Relaxed structures from a DFT study of Ir on As's site in As2Te3 (C2/m)

They can include metastable forms and reference structures, such as a clean host or a free molecule. Learned potentials proposed many of the starting structures, and made any amorphous part.

A periodic cell (As19IrTe30), relaxed in r2SCAN+rVV10 with forces of up to 0.15 eV/Å left:
50
Lattice="-0.8559 0 9.9521 7.3066 -10.0542 0.0239 7.3066 10.0542 0.0239" pbc="T T T"
Te 5.412 -1.996 0.273
Te 5.416 2.001 0.269
Te 5.379 -6.037 0.353
Te 12.646 0.001 0.36
Te 5.381 6.048 0.352
As 10.09 -4.034 1.422
As 10.105 0.003 1.405
As 10.087 4.037 1.423
As 2.924 -1.958 1.485
As 2.928 1.964 1.481
Te 7.478 0 2.693
Te 7.534 -4.096 2.765
Te 7.528 4.104 2.757
Te 7.756 -8.267 3.214
Te 7.744 8.276 3.209
Te 3.745 -4.058 3.337
Te 10.921 -1.989 3.335
Te 3.764 0.002 3.341
Te 10.916 1.995 3.337
Te 3.755 4.058 3.334
As 8.477 -2.015 4.216
As 8.469 2.019 4.209
As 8.631 -5.986 4.359
As 8.619 5.993 4.356
Ir 1.654 -0.002 4.748
As 5.248 -1.989 5.646
As 5.242 1.997 5.644
As 5.214 -6.032 5.715
As 5.207 6.037 5.713
As 12.534 0.002 5.766
Te 2.648 -1.907 6.374
Te 2.644 1.917 6.375
Te 10.04 -3.983 6.562
Te 10.066 0.006 6.605
Te 10.045 3.986 6.563
Te 6.22 -3.97 7.136
Te 6.279 0.004 7.122
Te 6.216 3.975 7.135
Te 6.269 -8.041 7.207
Te 6.266 8.046 7.205
As 3.546 0.002 8.54
As 10.821 -1.974 8.564
As 10.823 1.98 8.568
As 3.538 -4.094 8.651
As 3.541 4.098 8.657
Te 8.296 -2.017 9.583
Te 1.072 0 9.645
Te 8.297 2.023 9.579
Te 8.326 -6.025 9.658
Te 8.325 6.028 9.658

A periodic cell (As19IrTe30, charge -2), relaxed in r2SCAN+rVV10 with forces of up to 0.23 eV/Å left:
50
Lattice="-0.8559 0 9.9521 7.3066 -10.0542 0.0239 7.3066 10.0542 0.0239" pbc="T T T"
Te 5.354 -2.007 0.28
Te 5.353 2.008 0.278
Te 5.378 -6.048 0.412
Te 12.625 0.001 0.378
Te 5.383 6.052 0.414
As 10.119 -3.917 1.438
As 10.084 0.003 1.41
As 10.109 3.924 1.429
As 2.909 -1.978 1.547
As 2.899 1.981 1.535
Te 7.413 -0.002 2.741
Te 7.479 -4.05 2.776
Te 7.468 4.059 2.764
Te 7.679 -8.206 3.128
Te 7.673 8.212 3.129
Te 3.695 -4.073 3.414
Te 10.902 -1.944 3.399
Te 3.752 -0.001 3.352
Te 10.89 1.948 3.403
Te 3.702 4.07 3.414
As 8.407 1.999 4.242
As 8.553 -5.961 4.343
As 8.421 -1.995 4.251
As 8.544 5.963 4.338
Ir 1.489 0.002 4.788
As 5.047 -1.988 5.555
As 5.039 2.002 5.558
As 13.805 0.004 5.679
As 5.295 -6.09 5.795
As 5.27 6.091 5.785
Te 2.464 -1.88 6.422
Te 2.46 1.88 6.426
Te 10.292 0.001 6.535
Te 10.071 -3.941 6.565
Te 10.091 3.944 6.559
Te 6.11 0.005 7.004
Te 6.137 -3.922 7.095
Te 6.131 3.933 7.09
Te 6.371 -7.997 7.423
Te 6.367 7.997 7.405
As 10.793 -1.822 8.431
As 10.795 1.829 8.431
As 3.474 0.001 8.551
As 3.511 -4.139 8.711
As 3.513 4.137 8.72
Te 8.285 -2.008 9.59
Te 8.283 2.007 9.586
Te 8.305 -5.964 9.728
Te 1.008 -0.003 9.711
Te 8.302 5.96 9.716

A periodic cell (As19IrTe30, charge -4), relaxed in r2SCAN+rVV10:
50
Lattice="-0.8559 0 9.9521 7.3066 -10.0542 0.0239 7.3066 10.0542 0.0239" pbc="T T T"
Te 5.325 -2.017 0.315
Te 5.301 2.033 0.312
Te 5.378 -6.015 0.439
Te 12.652 -0.003 0.355
Te 5.358 6.022 0.435
As 10.069 -3.96 1.422
As 10.089 0.008 1.355
As 10.088 3.967 1.414
As 2.816 -1.971 1.49
As 2.793 1.959 1.49
Te 7.415 0.008 2.643
Te 7.384 -4.012 2.748
Te 7.39 4.025 2.726
Te 7.594 -8.279 3.127
Te 7.599 8.268 3.12
Te 3.73 0.004 3.216
Te 3.568 -4.048 3.386
Te 10.867 -1.934 3.37
Te 10.869 1.945 3.378
Te 3.553 4.049 3.381
As 8.382 -1.96 4.182
As 8.381 1.986 4.174
As 8.398 -5.973 4.272
As 8.41 5.97 4.265
Ir 1.544 -0.006 4.757
As 5.237 -1.946 5.706
As 13.883 -0.012 5.738
As 5.212 1.971 5.685
As 5.398 6.07 5.829
As 5.453 -6.072 5.856
Te 2.604 -1.866 6.385
Te 2.582 1.866 6.385
Te 10.163 -3.944 6.487
Te 10.394 0.006 6.518
Te 10.212 3.958 6.489
Te 6.25 -3.895 7.169
Te 6.24 0.032 7.165
Te 6.227 3.915 7.152
Te 6.492 -7.989 7.413
Te 6.48 7.956 7.394
As 10.846 -1.842 8.405
As 10.865 1.845 8.404
As 3.469 0.005 8.575
As 3.531 -4.13 8.685
As 3.5 4.13 8.693
Te 8.306 -1.984 9.531
Te 8.317 2.003 9.526
Te 0.939 -0.012 9.637
Te 8.277 5.928 9.648
Te 8.254 -5.927 9.656

A periodic cell (As19IrTe30, charge -3, atomic moments summing to 0.5 μB), relaxed in r2SCAN+rVV10:
50
Lattice="-0.8559 0 9.9521 7.3066 -10.0542 0.0239 7.3066 10.0542 0.0239" pbc="T T T"
Te 5.339 -2.009 0.296
Te 5.324 2.02 0.291
Te 5.369 -6.027 0.417
Te 12.624 -0.002 0.355
Te 5.353 6.035 0.411
As 10.082 -3.94 1.417
As 10.081 0.006 1.382
As 10.094 3.947 1.411
As 2.861 -1.976 1.507
As 2.844 1.965 1.505
Te 7.416 0.004 2.69
Te 7.423 4.042 2.725
Te 7.423 -4.027 2.752
Te 7.625 -8.241 3.118
Te 7.627 8.236 3.112
Te 3.74 0.002 3.243
Te 3.618 -4.06 3.38
Te 10.88 -1.935 3.371
Te 10.875 1.947 3.38
Te 3.614 4.064 3.371
As 8.403 -1.983 4.212
As 8.392 2.001 4.2
As 8.469 -5.963 4.298
As 8.466 5.962 4.289
Ir 1.522 -0.004 4.751
As 5.167 1.992 5.649
As 5.186 -1.977 5.665
As 13.865 -0.005 5.709
As 5.424 -6.086 5.843
As 5.368 6.088 5.815
Te 2.559 -1.867 6.39
Te 2.546 1.866 6.388
Te 10.14 -3.942 6.493
Te 10.355 0.009 6.506
Te 10.192 3.955 6.496
Te 6.198 0.019 7.111
Te 6.212 3.926 7.138
Te 6.236 -3.904 7.163
Te 6.461 -8 7.433
Te 6.447 7.975 7.409
As 10.811 -1.831 8.399
As 10.827 1.838 8.406
As 3.461 0.002 8.56
As 3.527 -4.13 8.68
As 3.505 4.128 8.686
Te 8.291 -1.983 9.546
Te 8.301 2 9.544
Te 8.279 -5.934 9.667
Te 0.964 -0.006 9.66
Te 8.297 5.935 9.659

A periodic cell (As19IrTe30, charge -1, atomic moments summing to 0.7 μB), relaxed in r2SCAN+rVV10 with forces of up to 0.16 eV/Å left:
50
Lattice="-0.8559 0 9.9521 7.3066 -10.0542 0.0239 7.3066 10.0542 0.0239" pbc="T T T"
Te 5.327 -2.006 0.28
Te 5.324 2.004 0.279
Te 5.361 -6.047 0.41
Te 12.61 0.002 0.359
Te 5.37 6.055 0.42
As 10.076 0.002 1.417
As 10.102 3.905 1.448
As 10.114 -3.896 1.463
As 2.872 -1.994 1.524
As 2.861 1.999 1.511
Te 7.464 -4.031 2.765
Te 7.406 -0.005 2.753
Te 7.453 4.038 2.752
Te 7.661 -8.206 3.128
Te 7.651 8.209 3.125
Te 3.749 0.004 3.29
Te 3.661 -4.06 3.389
Te 10.893 -1.954 3.424
Te 10.879 1.959 3.422
Te 3.668 4.059 3.391
As 8.523 -5.95 4.339
As 8.407 -1.993 4.266
As 8.392 1.994 4.255
As 8.51 5.952 4.333
Ir 1.513 0 4.768
As 5.081 -1.992 5.61
As 5.075 2.005 5.614
As 13.819 0.004 5.691
As 5.333 -6.082 5.794
As 5.315 6.084 5.787
Te 2.482 -1.871 6.413
Te 2.48 1.876 6.42
Te 10.107 -3.966 6.544
Te 10.314 -0.001 6.504
Te 10.121 3.963 6.535
Te 6.175 -3.929 7.133
Te 6.11 0.002 7.071
Te 6.174 3.938 7.132
Te 6.408 -7.984 7.426
Te 6.405 7.987 7.413
As 10.806 -1.832 8.414
As 10.81 1.836 8.412
As 3.442 -0.001 8.576
As 3.509 -4.153 8.684
As 3.517 4.156 8.697
Te 8.3 -1.985 9.588
Te 8.302 1.983 9.585
Te 8.302 -5.937 9.721
Te 0.966 0.001 9.689
Te 8.298 5.94 9.709

A periodic cell (As19IrTe30, charge +1, atomic moments summing to 2 μB), relaxed in r2SCAN+rVV10 with forces of up to 0.14 eV/Å left:
50
Lattice="-0.8559 0 9.9521 7.3066 -10.0542 0.0239 7.3066 10.0542 0.0239" pbc="T T T"
Te 5.318 -1.985 0.258
Te 5.322 1.99 0.257
Te 5.399 -6.028 0.374
Te 12.681 0.004 0.373
Te 5.399 6.035 0.373
As 2.792 -2.008 1.374
As 10.092 0.001 1.43
As 2.797 2.012 1.378
As 10.114 -3.973 1.462
As 10.114 3.976 1.464
Te 7.506 0.001 2.737
Te 7.537 -4.064 2.788
Te 7.533 4.07 2.784
Te 3.8 0.001 3.137
Te 7.723 -8.265 3.205
Te 7.721 8.269 3.207
Te 3.732 -4.017 3.293
Te 3.735 4.022 3.293
Te 10.961 -1.99 3.364
Te 10.956 1.996 3.365
As 8.495 -2.014 4.244
As 8.489 2.018 4.242
As 8.634 -5.995 4.357
As 8.63 5.998 4.357
Ir 1.741 0.003 4.655
As 5.243 -6.05 5.731
As 5.223 -1.982 5.654
As 5.216 1.99 5.652
As 5.238 6.057 5.729
As 12.675 0.005 5.821
Te 2.594 -1.872 6.339
Te 2.592 1.876 6.342
Te 10.069 -3.995 6.577
Te 10.159 0.007 6.614
Te 10.071 4 6.575
Te 6.207 -3.959 7.155
Te 6.218 0.004 7.155
Te 6.203 3.964 7.151
Te 6.291 -8.009 7.284
Te 6.291 8.017 7.28
As 3.494 0.002 8.527
As 3.552 -4.135 8.63
As 10.873 -1.944 8.599
As 10.873 1.954 8.601
As 3.554 4.139 8.629
Te 8.307 -5.966 9.637
Te 8.316 -1.995 9.618
Te 0.978 0.003 9.573
Te 8.318 1.999 9.62
Te 8.306 5.968 9.635

A periodic cell (As19IrTe30, charge +1, atomic moments summing to 0.7 μB), relaxed in r2SCAN+rVV10 with forces of up to 0.18 eV/Å left:
50
Lattice="-0.8559 0 9.9521 7.3066 -10.0542 0.0239 7.3066 10.0542 0.0239" pbc="T T T"
Te 5.399 -1.982 0.251
Te 5.418 2.011 0.251
Te 5.388 -6.049 0.368
Te 12.648 0 0.379
Te 5.385 6.066 0.355
As 10.101 -4.024 1.442
As 2.916 -1.973 1.435
As 10.095 -0.007 1.419
As 2.92 1.982 1.444
As 10.1 4.012 1.45
Te 7.463 -0.002 2.68
Te 7.524 -4.103 2.752
Te 7.522 4.097 2.755
Te 7.751 -8.272 3.205
Te 7.759 8.28 3.21
Te 3.747 -4.052 3.322
Te 3.776 -0.019 3.307
Te 3.754 4.043 3.325
Te 10.884 -1.998 3.373
Te 10.887 2.006 3.37
As 8.427 -2.018 4.215
As 8.427 2.012 4.212
As 8.627 -5.991 4.35
As 8.63 5.992 4.352
Ir 1.688 -0.004 4.73
As 5.256 -1.988 5.647
As 5.222 -6.038 5.71
As 5.241 1.992 5.653
As 5.218 6.051 5.705
As 12.544 0.011 5.772
Te 2.656 -1.906 6.366
Te 2.641 1.923 6.369
Te 10.054 -3.99 6.57
Te 10.073 0.016 6.61
Te 10.049 4 6.588
Te 6.207 -3.975 7.147
Te 6.265 0.009 7.145
Te 6.225 3.983 7.135
Te 6.271 -8.034 7.217
Te 6.263 8.052 7.209
As 3.558 0.016 8.521
As 3.553 -4.137 8.626
As 10.833 -1.958 8.576
As 10.833 1.961 8.586
As 3.553 4.136 8.637
Te 8.305 -2.017 9.606
Te 1.071 0.002 9.622
Te 8.3 2.008 9.6
Te 8.33 -6.015 9.66
Te 8.326 6.02 9.67

A periodic cell (As19IrTe30), relaxed in r2SCAN+rVV10 with forces of up to 0.36 eV/Å left:
50
Lattice="-0.8559 0 9.9521 7.3066 -10.0542 0.0239 7.3066 10.0542 0.0239" pbc="T T T"
Te 5.324 -1.869 0.245
Te 5.327 1.867 0.247
Te 5.419 -6.027 0.383
Te 12.716 0.001 0.418
Te 5.42 6.024 0.379
As 10.191 -3.993 1.399
As 10.189 3.996 1.399
As 2.865 -2.012 1.458
As 10.216 0.002 1.46
As 2.868 2.009 1.457
Te 7.446 -4.04 2.713
Te 7.423 0 2.702
Te 7.443 4.04 2.712
Te 7.483 -8.037 2.796
Te 7.48 8.039 2.794
Te 3.718 -4.037 3.428
Te 3.645 -0.003 3.434
Te 3.725 4.032 3.433
Te 10.918 -2.019 3.455
Te 10.912 2.019 3.457
As 8.409 -2.017 4.193
As 1.157 -0.001 4.25
As 8.403 2.015 4.194
As 8.537 -6.057 4.283
As 8.532 6.055 4.279
As 5.216 -2.131 5.573
As 5.213 2.127 5.57
As 5.289 -6.055 5.768
As 12.588 0 5.801
As 5.286 6.056 5.766
Te 10.118 -4.016 6.65
Te 2.83 -1.909 6.714
Te 10.139 0 6.67
Te 2.824 1.907 6.709
Te 10.121 4.016 6.651
Te 5.946 -0.004 7.14
Te 6.292 -4.009 7.196
Te 6.289 4.007 7.189
Te 6.284 -8.049 7.272
Te 6.285 8.048 7.271
Ir 3.651 0.003 8.413
As 3.614 -4.049 8.585
As 10.918 -2.004 8.597
As 10.918 2.005 8.596
As 3.612 4.045 8.583
Te 8.386 -6.042 9.64
Te 1.293 -0.003 9.637
Te 8.397 1.998 9.647
Te 8.385 6.038 9.638
Te 8.399 -2.002 9.65

A periodic cell (As19IrTe30, charge -2), relaxed in r2SCAN+rVV10 with forces of up to 0.15 eV/Å left:
50
Lattice="-0.8559 0 9.9521 7.3066 -10.0542 0.0239 7.3066 10.0542 0.0239" pbc="T T T"
Te 5.402 1.914 0.115
Te 5.388 -1.9 0.174
Te 12.734 0.012 0.345
Te 5.396 6.129 0.347
Te 5.444 -6 0.352
As 10.166 -3.983 1.315
As 2.902 -2.023 1.361
As 2.963 2.012 1.451
As 10.287 0.136 1.646
As 10.293 3.838 1.559
Te 7.512 -4.037 2.849
Te 7.476 0.006 2.803
Te 7.462 4.111 2.825
Te 7.68 -8.05 2.908
Te 7.621 8.086 3.001
Te 3.949 0.048 3.373
Te 11.017 2.045 3.413
Te 3.907 4.064 3.397
Te 3.875 -4.013 3.475
Te 11.012 -1.946 3.488
As 8.519 -2.03 4.278
As 8.776 -6.087 4.393
As 1.498 0.044 4.355
As 8.694 6.074 4.418
As 7.782 2.038 4.464
As 5.321 2.068 5.344
As 5.197 -2.166 5.47
As 5.062 6.078 5.646
As 5.064 -6.03 5.674
As 12.252 -0.019 5.692
Te 9.927 -3.997 6.624
Te 2.836 -1.883 6.64
Te 9.925 4.038 6.685
Te 9.85 0.056 6.761
Te 2.526 1.931 6.89
Te 6.176 4.051 7.028
Te 6.093 -8.073 7.113
Te 6.204 -4.061 7.108
Te 5.941 0.023 7.066
Te 6.117 8.103 7.12
Ir 3.675 -0.006 8.391
As 3.54 3.96 8.44
As 3.565 -4.104 8.598
As 10.857 -1.962 8.647
As 10.9 1.984 8.582
Te 1.325 0.008 9.642
Te 8.364 6.136 9.64
Te 8.391 -6.011 9.676
Te 8.347 -1.985 9.7
Te 8.392 2.036 9.755

A periodic cell (As39IrTe60, charge -2), relaxed in r2SCAN+rVV10:
100
Lattice="-14.6132 0 -0.0479 -6.4507 10.0542 -9.9761 -6.4507 -10.0542 -9.9761" pbc="T T T"
Te -14.8 -0.018 -19.663
As -17.301 0.09 -18.42
Te -20.008 -0.047 -17.152
Te -12.601 1.988 -17.053
Te -12.645 -1.998 -17.03
Te -23.677 0.012 -16.665
Te -16.429 2.007 -16.656
Te -16.438 -1.996 -16.573
As -11.618 -4.055 -15.582
As -18.877 -2.042 -15.574
As -11.552 4.033 -15.582
As -11.452 -0.006 -15.494
As -19.564 1.979 -15.451
As -22.374 -2.109 -14.586
As -22.053 2.037 -14.634
As -15.138 -4.033 -14.415
As -15.203 -0.018 -14.399
As -15.181 4.036 -14.422
Te -10.277 -6.046 -13.357
Te -17.583 -4.021 -13.387
Te -17.597 3.998 -13.358
Te -10.295 6.016 -13.382
Te -10.105 -1.895 -13.317
Te -17.624 0.018 -13.316
Te -10.306 1.885 -13.165
Te -21.325 -4.051 -12.959
Te -14.038 -6.038 -12.914
Te -14.059 -1.985 -12.893
Te -21.574 -0.014 -12.877
Te -14.098 2 -12.888
Te -21.358 4.028 -12.937
Te -14.054 6.01 -12.893
Ir -9.301 -0.029 -11.58
As -16.672 -1.989 -11.453
As -16.61 2.001 -11.465
As -9.401 3.922 -11.532
As -16.681 5.992 -11.453
As -9.343 -8.061 -11.371
As -16.638 -6.058 -11.419
As -9.342 -4.074 -11.374
As -9.335 8.018 -11.335
Te -11.879 -3.987 -10.372
Te -11.682 -0.013 -10.373
Te -11.849 -8.051 -10.267
Te -19.177 -6.04 -10.343
Te -19.203 -2.011 -10.335
Te -19.214 2.01 -10.327
Te -11.888 4.014 -10.281
Te -19.194 6.036 -10.327
Te -11.876 8.002 -10.311
Te -8.461 1.862 -9.874
Te -8.454 -1.906 -9.838
Te -15.657 -8.048 -9.712
Te -8.341 -6.013 -9.662
Te -15.67 -4.016 -9.714
Te -15.669 -0.009 -9.702
Te -15.68 4.014 -9.694
Te -15.667 8.014 -9.707
Te -8.356 6.034 -9.641
As -10.941 -2.039 -8.65
As -18.233 -8.054 -8.58
As -18.185 -4.024 -8.622
As -18.208 0.002 -8.616
As -10.898 1.993 -8.603
As -18.22 3.961 -8.65
As -10.905 6.02 -8.635
As -18.183 8.043 -8.599
As -10.834 -6.158 -8.433
Te -13.563 -6.021 -7.152
Te -6.215 -4.009 -7.109
Te -13.524 -2.026 -7.118
Te -6.215 -0.001 -7.095
Te -13.517 1.985 -7.12
Te -6.23 3.994 -7.106
Te -13.508 6.007 -7.108
Te -17.278 -6.044 -6.666
Te -17.291 -2.012 -6.666
Te -17.295 2.001 -6.679
Te -9.951 -4.048 -6.619
Te -9.956 -0.021 -6.636
Te -9.928 4.017 -6.625
Te -17.305 6.033 -6.604
As -12.405 -4.031 -5.613
As -5.12 -2.021 -5.585
As -12.407 -0.021 -5.628
As -5.112 2 -5.572
As -12.387 3.989 -5.628
As -16.02 -4.022 -4.477
As -8.694 1.999 -4.463
As -8.682 -2.022 -4.429
As -15.979 -0.022 -4.42
As -15.983 3.981 -4.437
Te -11.127 -2.026 -3.401
Te -3.812 -0.003 -3.356
Te -11.117 1.997 -3.387
Te -14.894 -2.037 -2.944
Te -7.583 -0.01 -2.933
Te -14.872 1.987 -2.936
As -10.175 -0.007 -1.438
Te -12.72 -0.013 -0.353

A periodic cell (As19IrTe30), relaxed in r2SCAN+rVV10:
50
Lattice="-0.8559 0 9.9521 7.3066 -10.0542 0.0239 7.3066 10.0542 0.0239" pbc="T T T"
Te 5.294 -1.904 0.186
Te 5.298 1.867 0.187
Te 5.392 -6.063 0.375
Te 12.708 -0.015 0.45
Te 5.397 6.023 0.368
As 10.162 -3.947 1.375
As 2.833 -2.063 1.424
As 10.174 -0.011 1.393
As 2.835 2.017 1.416
As 10.155 3.922 1.373
Te 7.288 -0.018 2.474
Te 7.365 -4.058 2.602
Te 7.355 4.019 2.595
Te 7.459 -8.055 2.792
Te 7.448 8.025 2.791
Te 3.661 -4.101 3.369
Te 10.761 -2.004 3.442
Te 3.662 -0.025 3.375
Te 10.756 1.972 3.444
Te 3.674 4.053 3.382
As 8.22 -1.987 4.055
As 8.214 1.952 4.055
As 8.487 -6.046 4.231
As 1.186 -0.018 4.232
As 8.473 6.006 4.218
As 5.178 -2.138 5.526
As 5.159 2.096 5.508
As 5.485 -6.104 5.841
As 5.452 6.064 5.824
As 12.886 -0.015 5.913
Te 10.37 -0.018 6.547
Te 10.237 -3.984 6.566
Te 10.266 3.949 6.558
Te 2.788 -1.944 6.676
Te 2.773 1.9 6.669
Te 5.865 -0.021 7.098
Te 6.329 -3.97 7.196
Te 6.312 3.929 7.167
Te 6.44 8.004 7.425
Te 6.448 -8.052 7.451
Ir 3.577 -0.016 8.394
As 3.592 -4.113 8.532
As 3.586 4.072 8.532
As 10.958 -2.008 8.556
As 10.959 1.971 8.563
Te 8.418 -1.996 9.526
Te 8.416 1.957 9.517
Te 8.368 -6.019 9.599
Te 1.202 -0.023 9.629
Te 8.371 5.979 9.589

A periodic cell (As39IrTe60), relaxed in r2SCAN+rVV10:
100
Lattice="-14.6132 0 -0.0479 -6.4507 10.0542 -9.9761 -6.4507 -10.0542 -9.9761" pbc="T T T"
Te -14.83 0.001 -19.649
As -17.361 0.011 -18.595
Te -12.654 -2.003 -17.094
Te -19.979 0.006 -17.102
Te -12.659 2.009 -17.101
Te -23.733 0.001 -16.685
Te -16.448 -2.003 -16.644
Te -16.449 2 -16.644
As -11.606 -4.037 -15.619
As -18.882 -2.019 -15.625
As -11.533 0.005 -15.565
As -18.881 2.034 -15.618
As -11.625 4.048 -15.629
As -22.371 -2.09 -14.556
As -22.361 2.076 -14.546
As -15.116 -4.04 -14.413
As -15.108 -0.011 -14.378
As -15.114 4.015 -14.417
Te -10.259 -6.028 -13.367
Te -17.537 -4.013 -13.364
Te -17.538 4.014 -13.369
Te -10.249 6.024 -13.357
Te -10.104 -1.877 -13.286
Te -17.545 0 -13.334
Te -10.114 1.885 -13.287
Te -21.323 -4.041 -12.952
Te -21.31 4.028 -12.95
Te -14.022 -6.037 -12.897
Te -14.023 -2.01 -12.88
Te -21.57 0 -12.874
Te -14.026 1.993 -12.883
Te -14.02 6.016 -12.902
Ir -9.297 0.007 -11.563
As -9.337 -8.04 -11.419
As -16.623 -6.044 -11.437
As -9.298 -4.033 -11.407
As -16.599 -2.02 -11.435
As -16.601 1.995 -11.439
As -9.302 4.021 -11.404
As -16.623 6.015 -11.436
As -9.333 8.006 -11.415
Te -19.17 -6.028 -10.371
Te -19.16 -2.002 -10.359
Te -11.692 -0.002 -10.38
Te -19.161 2.01 -10.351
Te -19.165 6.023 -10.366
Te -11.869 -8.024 -10.331
Te -11.852 -3.999 -10.34
Te -11.846 4 -10.34
Te -11.864 8.017 -10.331
Te -8.444 -1.869 -9.839
Te -8.447 1.87 -9.828
Te -15.669 -8.044 -9.702
Te -8.35 -6.009 -9.677
Te -15.654 -4.028 -9.701
Te -15.634 -0.003 -9.698
Te -15.651 4.017 -9.707
Te -8.341 6.013 -9.674
Te -15.666 8.039 -9.703
As -18.2 -3.987 -8.661
As -18.196 3.997 -8.659
As -18.218 -8.04 -8.638
As -10.889 -6.015 -8.596
As -10.916 -1.997 -8.601
As -18.17 0.005 -8.615
As -10.912 2.008 -8.603
As -10.886 6.033 -8.589
As -18.214 8.059 -8.632
Te -13.502 -6.012 -7.15
Te -6.223 -3.99 -7.167
Te -13.488 6.02 -7.155
Te -13.516 -1.998 -7.14
Te -6.193 0.013 -7.125
Te -13.512 2.016 -7.124
Te -6.201 4.002 -7.145
Te -9.949 -4.031 -6.656
Te -17.302 -2.013 -6.686
Te -9.966 -0.004 -6.656
Te -17.282 2.006 -6.686
Te -9.937 4.025 -6.657
Te -17.325 -6.046 -6.649
Te -17.308 6.048 -6.641
As -12.402 -4 -5.646
As -5.128 -2.001 -5.621
As -12.407 0.006 -5.632
As -5.099 2.018 -5.601
As -12.382 4.014 -5.637
As -15.969 -4.015 -4.449
As -8.663 -2.027 -4.428
As -15.972 -0.014 -4.439
As -8.659 2 -4.431
As -15.977 3.993 -4.45
Te -11.093 -2.016 -3.388
Te -3.794 -0.003 -3.367
Te -11.089 2.012 -3.395
Te -14.889 -2.014 -2.929
Te -7.576 -0.014 -2.912
Te -14.896 1.993 -2.929
As -10.164 -0.015 -1.452
Te -12.723 -0.003 -0.381

A periodic cell (As19IrTe30, charge -2), relaxed in r2SCAN+rVV10 with forces of up to 0.14 eV/Å left:
50
Lattice="-0.8559 0 9.9521 7.3066 -10.0542 0.0239 7.3066 10.0542 0.0239" pbc="T T T"
Te 5.402 -1.868 0.23
Te 5.398 1.869 0.221
Te 5.352 -6.074 0.405
Te 5.355 6.074 0.401
Te 12.547 0.003 0.471
As 10.113 -4.068 1.368
As 2.935 -1.98 1.406
As 2.936 1.978 1.404
As 10.109 4.068 1.366
As 10.024 0.004 1.48
Te 7.48 -8.045 2.683
Te 7.386 -4.108 2.671
Te 7.385 4.103 2.67
Te 7.479 8.047 2.677
Te 7.324 -0.004 2.835
Te 3.68 -4.062 3.314
Te 3.689 4.061 3.316
Te 10.798 -2.024 3.415
Te 10.794 2.033 3.417
Te 3.595 -0.005 3.468
As 8.514 -6.1 4.187
As 8.313 -2.104 4.188
As 1.093 0 4.158
As 8.312 2.11 4.188
As 8.507 6.104 4.184
As 5.469 -2.347 5.693
As 5.469 2.326 5.689
As 12.521 -0.001 5.787
As 5.412 -6.129 5.892
As 5.389 6.128 5.874
Te 10.178 -4.034 6.606
Te 10.052 0.003 6.635
Te 10.199 4.042 6.599
Te 3.053 -1.923 6.651
Te 3.052 1.914 6.652
Te 6.087 0.001 6.995
Te 6.257 -8.178 7.33
Te 6.389 4.14 7.337
Te 6.251 8.164 7.317
Te 6.393 -4.128 7.36
Ir 3.799 -0.005 8.379
As 3.647 -4.061 8.565
As 10.794 -1.981 8.63
As 10.793 1.979 8.624
As 3.645 4.062 8.559
Te 1.399 -0.001 9.518
Te 8.403 -6.105 9.575
Te 8.264 -2.005 9.619
Te 8.262 2.008 9.611
Te 8.401 6.104 9.574

A periodic cell (As19IrTe30, charge -2), relaxed in r2SCAN+rVV10 with forces of up to 0.10 eV/Å left:
50
Lattice="-0.8559 0 9.9521 7.3066 -10.0542 0.0239 7.3066 10.0542 0.0239" pbc="T T T"
Te 5.605 -2.029 0.314
Te 12.628 -0.117 0.293
Te 5.451 1.849 0.283
Te 5.469 5.963 0.336
Te 5.52 -6.133 0.41
As 2.956 1.8 1.241
As 10.069 -0.101 1.263
As 10.276 -4.22 1.406
As 3.03 -2.02 1.352
As 10.191 4.005 1.62
Te 7.457 -8.151 2.642
Te 7.475 -4.183 2.679
Te 7.562 3.871 2.691
Te 7.492 -0.114 2.836
Te 7.547 8.075 2.789
Te 3.719 3.861 3.27
Te 10.954 -2.142 3.409
Te 3.764 -0.03 3.393
Te 3.81 -3.99 3.503
Te 11.048 1.963 3.494
As 8.499 -6.223 4.139
As 8.482 -2.178 4.229
As 1.267 -0.026 4.233
As 8.509 1.975 4.229
As 8.651 6.224 4.421
As 4.981 6.045 5.541
As 4.985 -5.912 5.581
As 12.468 0.075 5.648
As 5.84 2.1 5.77
As 4.445 -1.603 6.428
Te 1.888 -2.238 6.514
Te 9.92 -4.165 6.639
Te 10.034 -0.017 6.596
Te 3.368 1.658 6.648
Te 9.951 4.029 6.748
Te 6.033 -3.808 7.004
Te 6.173 -8.004 7.088
Te 6.353 4.262 7.169
Te 5.979 8.014 7.159
Te 6.681 0.174 7.391
Ir 4.257 -0.148 8.45
As 10.775 -2.064 8.471
As 10.888 1.987 8.549
As 3.744 3.917 8.53
As 3.775 -4.235 8.768
Te 1.696 -0.264 9.271
Te 8.483 -6.174 9.521
Te 8.216 -2.101 9.639
Te 8.384 2.056 9.717
Te 8.45 5.933 9.773

A periodic cell (As19IrTe30), relaxed in HSE06 with forces of up to 0.22 eV/Å left:
50
Lattice="-0.8559 0 9.9521 7.3066 -10.0542 0.0239 7.3066 10.0542 0.0239" pbc="T T T"
Te 5.314 -1.881 0.213
Te 5.315 1.881 0.213
Te 5.4 -6.02 0.368
Te 12.705 0 0.413
Te 5.402 6.019 0.365
As 10.21 -3.984 1.396
As 2.888 -2.001 1.434
As 2.891 2 1.436
As 10.207 3.987 1.397
As 10.239 0.003 1.46
Te 7.471 -4.043 2.715
Te 7.448 -0.001 2.686
Te 7.467 4.04 2.713
Te 7.518 -8.036 2.814
Te 7.516 8.036 2.811
Te 3.717 -4.049 3.433
Te 3.669 -0.003 3.423
Te 3.723 4.044 3.439
Te 10.903 -2.01 3.451
Te 10.901 2.009 3.451
As 8.413 -2.014 4.174
As 1.206 -0.002 4.248
As 8.41 2.011 4.173
As 8.555 -6.043 4.269
As 8.55 6.04 4.264
As 5.186 -2.12 5.565
As 5.182 2.119 5.558
As 5.261 -6.05 5.777
As 12.604 0 5.83
As 5.256 6.049 5.775
Te 10.111 -3.999 6.664
Te 2.837 -1.896 6.719
Te 10.167 0 6.683
Te 2.835 1.893 6.718
Te 10.117 3.998 6.664
Te 5.859 0 7.129
Te 6.254 -4 7.177
Te 6.25 3.997 7.17
Te 6.265 -8.037 7.283
Te 6.264 8.035 7.281
Ir 3.607 -0.001 8.446
As 3.6 -4.044 8.586
As 10.915 -2.005 8.598
As 10.914 2.005 8.598
As 3.598 4.044 8.585
Te 8.412 -6.039 9.665
Te 8.429 -2.007 9.668
Te 1.256 0 9.675
Te 8.427 2.002 9.665
Te 8.411 6.035 9.662
